Computed values

Formula	Symmetry	Case	measured	Theory	Remark	Result
NiPt2Co	Pmmm	(110) face, 6.4 Å film	-	BLYP	-	net magnetic moment 0.86 μB/atom
HfInCuO4	Imma	-	-	DFT-PBEsol	doubtful: a reported test of magnetic order or of stability may not show what is said of it	formation energy -2.04 eV/atom
Co2FeSi6	P-3m1	(10-10) face, 13.0 Å film	-	DFT-PBEsol	doubtful	surface energy 2.13 J/m2
TiHf2Se6	R-3	isolated sheet, 2 layers	-	DFT (LDA)	-	work function 5.59 eV
Al3Mg	Cmmm	-	-	DFT-PBE	doubtful	density of states within about 0.4 eV of the Fermi level 0.354 states/eV per atom
MnVBe	Ama2	-	-	MACE-MPA-0 (machine-learned potential)	-	formation energy -0.19 eV/atom
SnHfS2Se2	Pm	isolated sheet, 1 layer	-	optB88-vdW	doubtful	work function 6.26 eV
WMo3C4	Imm2	(100) surface, 4.3 Å film	-	MACE-MPA-0 (machine-learned potential)	-	surface energy 3.29 J/m2
orthorhombic tridymite (SiO2)	C2221	(110) surface, 4.4 Å film	SiO2 (amorphous): electron affinity 0.9 eV (300 K, approximate)	DFT (LDA)	-	electron affinity 3.29 eV
ordered Al0.5Ga0.5Te	-	Pb_Ga defect in a sheet, 20% Pb	-	DFT-r2SCAN	doubtful	ionization energy 4.57 eV
YNbO4	P21	-	YNbO4 (C2/c): volume 12.36 Å³/atom (diffraction)	SevenNet-l3i5 (machine-learned potential)	-	volume 12.5 Å³/atom
4H-Ge	-	(0001) face, 6.6 Å film, hydrogen-capped	-	DFT-PBEsol	-	calculated band gap 0.70 eV
Mg3ZnSi2O8	P-3m1	-	-	PBEsol+D3(BJ)	-	mean electron effective mass 0.39 m_e
NiSi2	Fm-3m	-	a = 5.395 Å (fluorite)	DFT (LDA)	-	lattice constant a 5.361 Å
Mo2P2O	R-3m	(0001) surface, 6.2 Å film	-	DFT-PBE	doubtful: it includes the strain energy of another functional's geometry	surface energy 0.80 J/m2
ordered W0.5Mo0.5S0.25Te1.75	Pm	-	-	PBE+D3(BJ)	-	volume 23.6 Å³/atom
WTa	Cmmm	-	-	DFT-r2SCAN	doubtful: it includes the strain energy of another functional's geometry	formation energy -0.04 eV/atom
Sc2Pt3Si2	Pbam	(010) surface, 8.7 Å film	-	vdW-DF-cx	-	calculated band gap 0.00 eV
ordered GeAs0.5P0.5	Cm	-	-	DFT (LDA)	doubtful: it includes the strain energy of another functional's geometry	formation energy -0.01 eV/atom
TiVSi2	Pmmm	W substituting for V, 12.5% W	-	DFT-PBEsol	-	density of states within about 0.4 eV of the Fermi level 0.676 states/eV per atom
Ti2WNbO8	Cm	F_i[0] defect, 36-atom cell, from the pure elements	-	DFT-r2SCAN	-	formation energy -1.71 eV
Ni2RhTe4	C2/m	-	-	DFT-PBEsol	-	calculated band gap 0.00 eV
WSiO4	I41md	(110) face, 6.5 Å film	-	DFT-PBEsol	-	mean distance to the nearest neighbour 1.713 Å; distance between the film's outermost nuclei 6.184 Å; shortest distance between two atoms 1.631 Å
HgCd4ZnS6	Pm	-	-	DFT-PBEsol	-	density 5.257 g/cm³; mean distance to the nearest neighbour 2.458 Å; lattice constant a 7.062 Å; lattice constant b 4.064 Å; lattice constant c 9.993 Å; β of the conventional cell 90.16 °